Computed values

Crystal & Space group & Case & Functional & Remark & Result & expt. \\
\hline
Hf2RuNiBi2 & I-42d & - & DFT (PBEsol) & - & lowest optical phonon at the zone centre (negative if imaginary) 66.02 cm⁻¹ & - \\
NaCdF$_{3}$ & Pm$\bar{3}$m, No. 221 & - & r2SCAN meta-GGA & - & mean electron mass 0.49 electron masses & - \\
K$_{4}$LiCuAsSb & Cm, No. 8 & - & PET-OMAD-S (machine-learned potential) & - & energy of formation -0.39 eV per atom & - \\
InSe & I4/mmm & - & DFT (PBEsol) & - & volume 24.3 Å³ per atom & - \\
YTaN$_{2}$O & Ima2, No. 46 & - & r2SCAN meta-GGA & - & mean electron mass 0.52 electron masses & - \\
1T-molybdenum disulphide & - & pressure: 2 GPa & rev-vdW-DF2 & - & volume 16.9 Å³ per atom & MoS2 (R3m) at ambient pressure: volume 17.61 Å³/atom (diffraction) \\
PbMgSe$_{2}$ & Pmc2$_{1}$, No. 26 & - & GLLB-SC & - & calculated smallest direct gap 3.528 eV & - \\
Au$_{2}$HgSiS$_{3}$Se & Cm, No. 8 & - & MACE-MPA-0 (machine-learned potential) & doubtful: it relaxed to a cell whose proportions differ from the given one's by over 8% & volume 25.2 Å³ per atom & - \\
ScRhSi & Pnma, No. 62 & - & MACE-MPA-0 (machine-learned potential) & - & energy of formation -1.12 eV per atom & - \\
Ni$_{2}$W$_{2}$Si$_{3}$Ge & P4mm, No. 99 & sheared by +1.5% between the [100] and [001] axes & GAM & - & density of states within about 0.2 eV of the Fermi level 0.721 states/eV per atom; energy relative to the unstrained cell 0.948 meV/atom; shear stress 1.699 GPa & - \\
GaAl$_{4}$BP$_{6}$ & Cm, No. 8 & +3% strain applied along the [010] axis & r²SCAN50 & - & calculated smallest direct gap 3.923 eV & - \\
B$_{5}$PAs$_{2}$Sb$_{2}$ & Imm2, No. 44 & - & MS2 & - & volume 14.8 Å³ per atom & - \\